Calculated properties

When Sc₂Ge₂Te₅ (P-3m1) ((0001) in-plane biaxial strain of +1%) is calculated with rev-vdW-DF2, the strain normal to the (0001) plane is -0.677 %.

When LiCaInF₆ (P-31c) is calculated with DFT (PBE), the static dielectric constant is 7.5.

We ran DFT (LDA) on W2Sn2S3Se5 (P3m1) and found that its calculated band gap is 0.00 eV.

When GeBi₄Te₇ (P-3m1) (at 1 gigapascals) is calculated with rev-vdW-DF2, the lattice constant a is 4.359 Å, the lattice constant c is 23.69 Å, the density is 7.675 g/cm³, the mean distance to the nearest neighbour is 3.068 Å, the shortest distance from Ge to its first shell of neighbours is 3.002 Å and the longest distance from Ge to its first shell of neighbours is 3.002 Å. In experiments on GeBi4Te7 (P-3m1) at ambient pressure, a = 4.36, c = 23.92 Å (powder XRD). In experiments on GeBi4Te7 (hexagonal, P-3m1) at ambient pressure, the density is 7.61 g/cm³.

When Mg₆ZnO₇ (R-3m) (uniaxial [11-20] strain of -1%) is calculated with DFT (r2SCAN), the mean electron effective mass is 0.49 electron masses.

We ran DFT (PBE) on GeZnO₂ (R-3m) and found that its mean electron effective mass is 0.17 electron masses.

When BaFe₂S₄ (P6₃22) is calculated with LAK, the net magnetic moment is 0.00 μB per atom.

When Y2Al3BN6 (Cm) (on the lattice of In2Al3BN6) is calculated with DFT (r2SCAN), the mean electron effective mass is 0.93 electron masses.

We ran DFT (r2SCAN) on ordered ZrSi₀.₅Ge₀.₅O₄ (I-4) (remark: doubtful: it includes the strain energy of another functional's geometry) and found that its formation energy is -3.11 eV per atom.

When ordered Ta₀.₇₅Nb₀.₂₅C (Pmmm) is calculated with DFT (PBEsol), the volume is 11.0 Å³ per atom.

When Ti₂CuAl (Cmmm) (at 6 gigapascals) is calculated with MACE-MPA-0 (machine-learned potential), the volume is 14.6 Å³ per atom.

We ran DFT (r2SCAN) on HfWMo₂N₄ (P3m1) and found that its volume is 10.4 Å³ per atom.

We ran DFT (PBE) on Zn₂PbO₄ (Fd-3m) and found that its density is 7.552 g/cm³, its mean distance to the nearest neighbour is 2.116 Å, its lattice constant a is 8.909 Å and its mean distance from the Pb site to its 4 nearest neighbours is 2.112 Å.

We ran DFT (LDA) on ordered Zr₁.₅Ti₀.₅O₃Se (Pm) (at 6 gigapascals) and found that its hole mass (harmonic mean over directions) is 0.504 m_e.

We ran MACE-MPA-0 (machine-learned potential) on MgZnSnSiO6 (R3) (remark: without LO-TO splitting) and found that its highest zone-center phonon frequency is 660 cm⁻¹.

We ran DFT (PBEsol) on a nanosheet of TiTaS₂Te₂ and found that its work function is 4.69 eV.

When AlPb (C2/m) is calculated with DFT (PBEsol), the density of states within about 0.2 eV of the Fermi level is 0.439 states/eV per atom and the mean Fermi velocity is 11.17 10⁵ m/s.

We ran DFT (PBE) on ordered Hf₀.₅Ti₀.₅WO₄ (Cmm2) and found that its volume is 11.7 Å³ per atom.

When BiFeSe₃ (R3m) is calculated with DFT (PBEsol), the volume is 23.3 Å³ per atom.

When AlPO₄ (I-4) is calculated with DFT (PBEsol), the shear modulus (Hill average) is 21.52 GPa, the Young's modulus (Hill average) is 47.30 GPa, the elastic constant C11 is 64.55 GPa, the elastic constant C12 is -26.55 GPa and the elastic constant C13 is 13.11 GPa. In experiments on AlPO4 (berlinite, P3121), the shear modulus is 33 GPa (single crystal, 298 K, isotropic average).

When Sn3Si (P-4m2) (+0.8% uniaxial strain along [110]) is calculated with PBEsol+D3(BJ), the volume is 30.4 Å³ per atom.

We ran DFT (PBEsol) on Co₃PdMn₂ (P3m1) and found that its formation energy is 0.11 eV per atom.

We ran PBE+D3(BJ) on beta-GaS (under uniaxial strain of +1.5% in the [1-100] direction, other dimensions fixed) and found that its static dielectric constant is 8.9. In experiments on unstrained GaS (P63/mmc), the static permittivity is 8.63 (average over crystal directions).

When LiCaP (P-62m) ((0001) in-plane biaxial strain of +1%) is calculated with DFT (PBEsol), the lattice constant a is 6.978 Å, the lattice constant c is 4.090 Å, the density is 2.252 g/cm³, the mean distance to the nearest neighbour is 2.748 Å, the shortest distance from Li to its first shell of neighbours is 2.625 Å and the longest distance from Li to its first shell of neighbours is 3.267 Å.